First-principles data

When wurtzite ZnO (space group P63mc) is calculated with DFT-r2SCAN, the average volume per atom is 11.9 Å³/atom. Measurements on it find a volume of 11.80 Å³/atom (diffraction).